monoclinic ZrO2 (001) (P2_1/c) (7.8 Å slab) was studied in DFT (LDA), where its electron affinity equals 3.8 eV. Experiment gives ZrO2 (phase not stated) an electron affinity of 2.5 eV. The (010) surface of SnSiO4 (Cmmm) (9.7 Å film) was studied in DFT-PBEsol, where its electron affinity equals 5.7 eV. Within DFT-PBE, B1 RbCl (001) (13.1 Å slab) is found to have an electron affinity of 1.1 eV. In experiments on RbCl (Fm-3m), the electron affinity is 0.5 eV (film, photoelectric yield with synchrotron radiation). Within DFT (LDA), GaAlNAs (11-20) (P3m1) (10.6 Å slab) is found to have an electron affinity of 4.2 eV. A free-standing 2D crystal of BiSb7Te12 (R3m) (layer count 2) was studied in PBE+D3(BJ), where its electron affinity equals 4.2 eV. Within DFT-PBE, TiO2 (001) (Pnma) (18.1 Å slab) is found to have an electron affinity of 4.1 eV. As measured, TiO2 (phase not stated) has an electron affinity of 4 eV. InGa2As3 (010) (Imm2) (18.7 Å slab) was studied in PBE+D3, where its electron affinity equals 4.1 eV. Within HSE06@PBE, the (110) surface of zinc-blende ZnS (F-43m) (11.6 Å film) is found to have an electron affinity of 3.5 eV. In experiments on the (110) surface of ZnS (F-43m), the electron affinity is 3.8 eV ((110) face, photoemission ionisation energy minus band gap). Within DFT-PBEsol, HfTiO4 (100) (I-4m2) (3.9 Å slab) is found to have an electron affinity of 3.5 eV. Within DFT-PBE, a (10-10) film of LiCl (about 14 Å thick, with Br for the outermost Cl) is found to have an electron affinity of 2.0 eV. Within PBE+D3(BJ), a sheet of W3S5Te (Cm) (2 layers) (remark: doubtful) is found to have an electron affinity of 3.3 eV. Within revPBE+D3(BJ), the (10-10) surface of wurtzite ZnSe (P63mc) (10.5 Å film) is found to have an electron affinity of 3.9 eV. Experiment gives ZnSe (F-43m) an electron affinity of 4.09 eV (300 K). Within DFT (LDA), a free-standing 2D crystal of 3R-MoS2 (R3m) (layer count 4) (remark: doubtful) is found to have an electron affinity of 4.5 eV. Experiment gives MoS2 (P63/mmc) an electron affinity of 4 eV. rhombohedral Sb (11-20) (6.6 Å slab) was studied in optB88-vdW, where its electron affinity equals 4.4 eV. Within DFT (LDA), a free-standing 2D crystal of CdGeI4 (Pm) (1 ML) is found to have an electron affinity of 4.3 eV. Within LAK, Va_Te× (site 5 of 6) in a sheet of BiSb3Te6 (simulation box of 20 atoms) (remark: doubtful) is found to have an electron affinity of 4.2 eV. Within DFT-PBE, R8 Ge (11-20) (R-3) (H-terminated 7.5 Å slab) is found to have an electron affinity of 3.7 eV. A free-standing 2D crystal of WMoSe4 (Cm) (layer count 2) was studied in rev-vdW-DF2 (remark: doubtful), where its electron affinity equals 4.1 eV. A free-standing 2D crystal of Bi5SbTe8Se was studied in DFT-r2SCAN (remark: doubtful), where its electron affinity equals 4.5 eV. Within PBE+D3(BJ), a free-standing 2D crystal of SbPO4 (P2_1/m) (1 ML) is found to have an electron affinity of 2.3 eV. Within DFT-r2SCAN, HgZnTe2 (11-20) (R3m) (8.9 Å slab) is found to have an electron affinity of 3.9 eV. orthorhombic AgInS2 (010) (12.3 Å slab) was studied in DFT-r2SCAN, where its electron affinity equals 4.6 eV. A free-standing 2D crystal of Ga2SeS (P3m1) (1 ML) was studied in RPBE+D3 (remark: doubtful), where its electron affinity equals 3.8 eV. LiBaBi (10-10) (P-62m) (14.5 Å slab) was studied in DFT-PBE, where its electron affinity equals 2.2 eV.